Calculated properties

With PET-OMAD-S (machine-learned potential), we obtain for Ge$_{5}$N$_{8}$Si in Pm (+0.8% axial strain in the [010] direction) an energy difference ΔE with respect to the unstrained lattice of 0.918 meV per atom and a uniaxial tensile stress (negative in compression) of 2.998 GPa. Calculations on As$_{2}$CaGaLi in P3m1 with DFT (PBE) yield a lowest optical phonon frequency at Γ (imaginary shown as negative) of 92.21 cm⁻¹. Calculations on NiAg2Al3 in P4/mmm (+1.5% biaxial strain in the (001) plane) with PET-OMat-S (machine-learned potential) yield a V/N of 15 Å³ per atom. Calculations on MgZn3O4 in Cm (+2.4% biaxial strain in the (100) plane) with HSE06@PBE yield a computed band-gap energy of 3.1 eV. When Mg0.25Zn0.75O (alloy, wurtzite, P63mc) is measured, the band gap is 3.8 eV (film, 300 K, optical absorption).